| compound | symmetry | case | theory | remark | result | experimental value |
|---|---|---|---|---|---|---|
| (001) rocksalt MgO surface | - | 12.7 Å thin film | HSEsol | - | theoretical bandgap 5.01 eV | bulk MgO (Fm-3m): band gap = 7.8 eV (direct) |
| (101) tetragonal PtS surface | - | 6.0 Å thin film | WC | - | E_vac − E_F 5.68 eV | - |
| CuO | P42/mmc | - | PBEsol | - | mean atomic volume 10.7 Å3/atom | CuO (C2/c): volume = 10.13 Å³/atom (diffraction) |
| monoclinic InSe | - | - | PBE+D3(BJ) | - | theoretical minimum direct band gap 1.014 eV | InSe (rhombohedral, R3m): smallest direct gap = 1.35 eV |
| (10-10) hexagonal WN surface | #186 | 10.0 Å thin film | PBEsol | - | E_vac − E_F 4.90 eV | WN (phase not stated): work function = 5 eV |
| CoNiGeSi | P21 | (100) surface, 4.6 Å film | PBE | - | D(E) averaged from about 0.2 eV below to about 0.2 eV above E_F 0.689 states/eV per atom | - |
| (110) rocksalt YN surface | #225 | 10.4 Å thin film | PBE | - | valence band maximum below the vacuum level 2.89 eV | - |
| (10-10) rhombohedral Al2S3 surface | #167 | 3.5 Å thin film | PW91 | - | theoretical minimum direct band gap 2.951 eV | bulk Al2S3 (P61): band gap = 4.1 eV |
| tetragonal NiPtFeMo | #99 | - | PET-OMat-S (machine-learned potential) | - | elastic constant C44 134.7 GPa; Poisson's ratio (Voigt–Reuss–Hill average) 0.302; longitudinal sound velocity v_l (polycrystalline) 5.335 km/s; v_t (polycrystal) 2.840 km/s; Θ_D (elastic) 396.6 K | - |
| CaV2O6 | C2/m | - | PET-MAD-S 1.6 (machine-learned potential) | - | mean atomic volume 15.4 Å3/atom | - |
| (11-20) trigonal AlIn2As3 surface | #156 | 8.5 Å thin film | PBE | - | valence band maximum below the vacuum level 5.07 eV | - |
| trigonal SnHf2Ba3O9 | #164 | N at the O position (next to 2 Hf), 1 of 18 replaced | HSE06 | doubtful: the step to a band edge, which was taken from another method's bands, may not hold here | theoretical HOMO-LUMO energy gap ΔE_HL 0.000 eV | - |
| tetragonal In2CuLiSe4 | #82 | - | PBEsol | - | cell length a 5.831 Å; lattice parameter c 11.72 Å | - |
| (100) monoclinic Al9NbTa2 surface | #12 | 6.8 Å thin film | LDA | - | E_vac − E_F 4.62 eV | - |
| tetragonal Mg4BaSi3 | #123 | - | PBEsol | - | cell length a 4.577 Å; lattice parameter c 8.539 Å | a = 4.612 Å |
| orthorhombic Zr5HfN6 | #47 | - | PBEsol | - | cell length a 3.210 Å; cell parameter along the b axis 4.538 Å; lattice parameter c 9.651 Å | - |